Computed values

[DFT (r2SCAN)] tetragonal Pt3VSr8O16 [I-4, No. 82]: calculated band gap on the k-point mesh, which may exceed the true gap (0 if below 0.1 eV) = 0.20 eV
[DFT (r2SCAN)] tungsten diselenide, two-dimensional crystal, biaxial strain ε_∥ = +1%: electron effective mass = 0.31 m₀
[GFN1-xTB (tight binding)] HfTi3N4 [Cmmm], +1.5% shear strain between [100] and [010]: strain energy = 0.732 meV/atom, τ = 1.655 GPa
[DFT (PBEsol)] trigonal Cd2CaP2 [P-3m1, No. 164]: calculated lowest direct bandgap = 0.889 eV; vs experimental value: band gap = 1.58 eV (powder, photoluminescence)
[DFT (PBE)] Ba2ZrSnO6 [Fm-3m]: electron effective mass = 0.46 m₀
[PBE+U] trigonal Mn2TiLi6F18 [P-3m1, No. 164]: lattice parameter a = 8.699 Å, unit-cell edge length c = 4.475 Å
[PBE+D3(BJ)] monoclinic ordered WSnS1.5Se2.5 [Pm, No. 6]: E_f = -0.3 eV atom⁻¹
[DFT (PBE)] Mg2CaHgO4 [R3m]: lattice parameter a = 3.226 Å, unit-cell edge length c = 32.09 Å, volumetric mass density = 6.085 g/cm³, average nearest-neighbour interatomic distance = 2.251 Å
[PET-MAD-S 1.6 (machine-learned potential)] cubic ordered Ti0.5Hf0.5O2 [F-43m, No. 216], under biaxial strain of +1% in the (001) plane: volume = 27 Å3/atom
[revPBE] YGa5N6 [Cm]: electron effective mass = 0.19 m₀
[DFT (PBEsol)] trigonal Ga2InLuO6 [P-3m1, No. 164], under biaxial strain of -1% in the (0001) plane: strain energy = 2.170 meV/atom, ⟨σ_∥⟩ (tension positive) = -2.817 GPa
[DFT (PBE)] Sr2HfRuO6 [C2/m], +2% biaxial strain in the (001) plane: maximum distance from Sr to its first-shell neighbors = 3.114 Å, out-of-plane strain ε_⊥ for the (001) orientation = -1.758 %
[PET-MAD-S 1.6 (machine-learned potential)] tetragonal Al2GaAs3 [I-4m2, No. 119], -1% [001] uniaxial strain: min. optical phonon freq. at Γ (imag. as negative) = 85.83 cm-1
[DFT (PBEsol)] chalcopyrite silver aluminum telluride: lattice parameter a = 6.273 Å, unit-cell edge length c = 12.11 Å, volumetric mass density = 5.436 g/cm³, average nearest-neighbour interatomic distance = 2.659 Å; vs experimental value: a = 6.3 Å (chalcopyrite, 300 K)
[optB86b-vdW] HfTi3Si4 [Pm], +2% biaxial strain in the (001) plane: calculated band gap = 0.0 eV
[DFT (PBEsol)] zinc-blende GaBi [F-43m]: volumetric mass density = 7.292 g/cm³, average nearest-neighbour interatomic distance = 2.742 Å, lattice parameter a = 6.332 Å, average Bi-site bond length (4 nearest neighbors) = 2.742 Å